Within EAM (force field), MgCu2 (Fd-3m) (-2.25% biaxial strain in the (111) plane) is found to have a volume of 15 Å³/atom. When unstrained MgCu2 (Fd-3m) is measured, the volume is 14.42 Å³/atom (diffraction).

Within DFT-PBE, Li2AuAl3O6 (C2/m) is found to have an electron effective mass of 0.70 m_e.

Within HSE06@PBE, ordered ZnS0.5Se0.5 (P3m1, No. 156) (under biaxial strain of +1% in the (11-20) plane) is found to have a computed smallest direct gap of 2.362 eV.

Ga2GeSiO7 (Cm, No. 8) was studied in DFT-PBEsol, where its mean distance from the Ga site to its 6 nearest neighbours equals 2.079 Å.

Within SevenNet-l3i5 (machine-learned potential), PdPtSi (F-43m, No. 216) is found to have a formation energy of -0.7 eV/atom.

Within DFT-PBE, Al4Ga4N7As (Pm, No. 6) (under an applied pressure of 4.5 GPa) is found to have a lattice constant a of 5.635 Å, a lattice constant b of 3.212 Å, a lattice constant c of 10.87 Å, a density of 4.794 g/cm³, a mean distance to the nearest neighbour of 1.943 Å and a shortest distance from As to its first shell of neighbours of 2.252 Å.

W5Mo2 (C2/m) (-2.4% biaxial strain in the (010) plane, other dimensions held) was studied in MACE-MPA-0 (machine-learned potential), where its energy relative to the unstrained cell equals 51.22 meV/atom and its mean in-plane stress, positive in tension equals -23.29 GPa.

ordered NbS0.5Se1.5 (P-6m2, No. 187) (under biaxial strain of +1.5% in the (0001) plane) was studied in GFN1-xTB (tight binding), where its volume equals 18 Å³/atom.

SnMoSSe3 (P3m1) was studied in PBE+D3(BJ), where its density equals 6.238 g/cm³, its mean distance to the nearest neighbour equals 2.602 Å, its lattice constant a equals 3.450 Å and its mean distance from the Sn site to its 6 nearest neighbours equals 2.702 Å.

Within DFT-PBEsol, Pt2Ir2GeSi3 (Pm, No. 6) (uniaxial strain ∥ [100]: +3%, transverse dimensions constant) is found to have a density of states within about 0.2 eV of the Fermi level of 0.180 states/eV per atom, an energy relative to the unstrained cell of 15.00 meV/atom and a uniaxial stress, positive in tension of 10.64 GPa.

Within DFT-r2SCAN, a 2D form of ordered ZrS1.5Se0.5 is found to have an ionization potential of 7.0 eV.

Cd5S3Se2 (Cm) was studied in RPBE+D3, where its hole mass (harmonic mean over directions) equals 0.262 m_e.

ordered Si0.5Ge0.5 (P3m1, No. 156) was studied in WC (remark: doubtful: it includes the strain energy of another functional's geometry), where its formation energy equals 0.0 eV/atom.

Within PET-OMAD-S (machine-learned potential), AuCu2Sn (Pmmn) (+2.25% shear strain between [001] and [010]) is found to have an energy relative to the unstrained cell of 0.732 meV/atom and a shear stress of 0.387 GPa.

Within DFT-r2SCAN, HfZrTi2Si4 (Pmmm) (at 6 GPa) is found to have a volume of 15 Å³/atom.

Within DFT-r2SCAN, xanthoconite (Ag3AsS3) ([001] axis strained uniaxially by -1%) is found to have a hole mass (harmonic mean over directions) of 1.351 m_e, an energy relative to the unstrained cell of 0.218 meV/atom and a uniaxial stress, positive in tension of -0.269 GPa.